{"formula": "CaZn2P2", "sg": "#164", "xc": "NEVPT2", "Co²⁺ ⁴T_1(F) absorption band energy [eV]": 0.807, "energy of the ⁴T_1(⁴P) absorption band of Co²⁺ [eV]": 2.26}
{"formula": "Ti9C2N4(0001) slab", "sg": "#165", "xc": "PBEsol", "electron work function [eV]": 4.49}
{"formula": "NbFe3Ni12", "sg": "Im-3m", "xc": "r²SCAN", "theoretical density [g/cm^3]": 8.97, "energy relative to competing phases [meV per atom]": 35, "cohesion energy [eV atom⁻¹]": 4.90, "total density of states (TDOS) at E_F [per eV per atom]": 0.62}
{"formula": "BaS3", "sg": "#113", "xc": "HSE06", "computed E_g^dir [eV]": 2.47, "expt.": "BaS3 (P-421m): optical gap 2.6 eV (give or take 0.1, at room temperature, from a Tauc plot of transmittance, on a polycrystalline film)"}
{"formula": "RuIrO4(111) slab", "sg": "#65", "xc": "r²SCAN", "specific surface energy [J m-2]": 1.79}
{"formula": "spinel MgRh2O4", "sg": "#227", "xc": "r²SCAN", "mean atomic volume [A^3/atom]": 11.1, "expt.": "volume 11.08 Å³/atom (diffraction)"}
{"formula": "BaLaMgRuO6", "sg": "#82", "case": "start: r²SCAN", "xc": "G0W0@r2SCAN", "r2SCAN+G0W0 band gap [eV]": 2.19, "minimum direct quasiparticle gap within a single spin channel (G_0W_0, r²SCAN starting point) [eV]": 2.37, "spin splitting of the conduction band edge (r2SCAN+G0W0) [eV]": 0.00, "quasiparticle spin splitting of the VB edge in r²SCAN-based G_0W_0 [eV]": 0.00}
{"formula": "AgCuIn2Se4", "sg": "#82", "xc": "r2SCAN+rVV10", "ΔH_f [eV atom⁻¹]": -0.51}
{"formula": "Fe5AlSi4", "sg": "#12", "xc": "r²SCAN", "theoretical density [g/cm^3]": 6.74, "energy relative to competing phases [meV per atom]": -1, "cohesion energy [eV atom⁻¹]": 4.86, "total density of states (TDOS) at E_F [per eV per atom]": 0.17}
{"formula": "MgNi4O8(0001) slab", "sg": "#166", "case": "slab: large", "xc": "the study of adsorption in HSE06+D4 (starting from r2SCAN's structures)", "H2O adsorption energy (HSE06+D4) [eV]": -1.71}
{"formula": "HgCd2Se2S", "sg": "#36", "xc": "HSEsol", "ΔH_f [eV atom⁻¹]": -0.58}
{"formula": "Sc4AsTe3(201) slab", "sg": "#65", "xc": "r2SCAN+rVV10", "electron work function [eV]": 3.43}
{"formula": "ordered Ba0.2Sr0.8O", "sg": "#12", "xc": "r²SCAN", "theoretical density [g/cm^3]": 5.24, "energy relative to competing phases [meV per atom]": 17, "cohesion energy [eV atom⁻¹]": 5.26}
{"formula": "Ga(NO2)(NO3)4(121) slab", "sg": "#82", "xc": "r2SCAN+rVV10", "remark": "may be polar", "specific surface energy [J m-2]": 0.24}
{"formula": "Ta3Nb2Ge4(110) slab", "sg": "#14", "xc": "r²SCAN", "electron work function [eV]": 4.09}
{"formula": "monoclinic Ga2S3", "sg": "Cc", "case": "(010) surface", "xc": "r²SCAN", "remark": "on (010), C next to Ga, H to S", "activation barrier E_a for CH4(ads) dissociation calculated with the r2SCAN functional [eV]": 0.95, "activation barrier E_a for dissociative adsorption of CH4(g) calculated with the r2SCAN functional [eV]": 0.83, "E_FS(CH4 dissociation, adjacent fragments, r²SCAN) [eV]": -0.11, "r²SCAN transition state energy for dissociative chemisorption of CH4 [eV]": 0.83}
{"formula": "β-InSe", "sg": "#194", "case": "Pd on the In site", "xc": "r2SCAN+rVV10, against HSE06's band edges", "defect acceptor level above the valence band edge [eV]": 0.50, "deepest defect energy level (above the VBM or below the CBM, whichever is closer) [eV]": 0.50, "defect emission peak energy [eV]": 0.42, "classical energy barrier to non-radiative capture at the defect [eV]": 0.16}
{"formula": "Ge3Te2Se", "sg": "P-3m1", "xc": "r2SCAN+rVV10", "theoretical density [g/cm^3]": 6.21, "energy relative to competing phases [meV per atom]": 64, "cohesion energy [eV atom⁻¹]": 3.38}
{"formula": "Bi3RuNb12O36", "sg": "#1", "xc": "r²SCAN", "theoretical density [g/cm^3]": 6.04, "energy relative to competing phases [meV per atom]": 56, "cohesion energy [eV atom⁻¹]": 6.25}
{"formula": "BaMnCuAs2", "sg": "#129", "xc": "r²SCAN", "ΔH_f [eV atom⁻¹]": -0.80}
{"formula": "TbFeAl(001) slab", "sg": "#38", "xc": "r²SCAN", "specific surface energy [J m-2]": 1.36}
{"formula": "Ti2Ga", "sg": "#194", "xc": "r²SCAN", "theoretical density [g/cm^3]": 5.68, "energy relative to competing phases [meV per atom]": -6, "cohesion energy [eV atom⁻¹]": 4.53, "total density of states (TDOS) at E_F [per eV per atom]": 0.70}
{"formula": "NiPdGe", "sg": "#129", "xc": "r²SCAN", "bulk modulus [GPa]": 177}
{"formula": "rock salt NbC", "case": "NM calculation", "xc": "r2SCAN+rVV10", "ΔH_f [eV atom⁻¹]": -0.67, "expt.": "NbC (Fm-3m): formation enthalpy -33.2 kcal/mol (298 K)"}